First-principles data

PBEsol run on PdBa2Ge3 (Fmmm) finished: shear modulus = 30 GPa, Young's modulus = 76 GPa
HSE06 run on HoAgTe2 (P-421m) finished: energy of formation = -1.11 eV/atom
GW (G₀W₀@r2SCAN) run on MgSiAsP (I2_12_12_1), start: r²SCAN finished: calculated band gap = 2.24 eV
r2SCAN+D4 run on SbTe2 (P21/m) finished: energy of formation = -0.05 eV/atom
r2SCAN+rVV10 run on Tl2PdBr4 (P4/mmm) finished: energy of formation = -0.72 eV/atom
r2SCAN run on CrNb8Mo3O32 (P1) finished: bulk modulus = 133 GPa
r2SCAN+rVV10 run on HgGeSe (P2_1/m), neutral missing selenium atom (VSe), Se-rich chemical potentials finished: defect formation energy = 1.53 eV
HSE06 run on Mg2CaN2 (P-3m1) finished: calculated band gap = 3.25 eV; vs expt.: band gap = 3.25 eV (powder, optical reflectance)
r2SCAN run on Mg3Au (P63/mmc) finished: volume = 20.0 Å³/atom; vs expt.: volume = 19.72 Å³/atom (diffraction)
r2SCAN run on SnMgDy2O6 (P2_1/c) finished: energy of formation = -3.13 eV/atom
r2SCAN+rVV10 run on AlNbCl8 (Cmcm) finished: density = 2.52 g/cm³, energy above competing phases = 20 meV/atom, cohesive energy = 3.77 eV/atom
r2SCAN run on InZr2N (P6_3/mmc), interstitial sulfur atom (S(i)) finished: binding energy of one added S atom = -1.46 eV, volume that one added S atom takes up = 18.2 Å³, change of the cell's net moment with one S atom added = 0.00 μB
r2SCAN run on Pt15MnSe16 (Fmm2) finished: bulk modulus = 105 GPa
optB86b-vdW run on SiAsS (P-1) finished: energy of formation = -0.31 eV/atom
r2SCAN run on FeCd6O8 (I4/mmm) finished: bulk modulus = 134 GPa
HSE06 run on zinc-blende ZnS (F-43m) finished: calculated least direct gap = 3.43 eV; vs expt.: band gap = 3.7 eV (sphalerite, 0 K)